C3H5N3O4 in Cc
functional: PET-MAD-S 1.6+D3(BJ) (machine-learned potential)
volume: 9.1 Å3/atom
measured: volume 9.47 Å³/atom (173 K, diffraction)

Ge6Se5Te in #12, at 4 GPa
functional: PBEsol
volume: 20.9 Å3/atom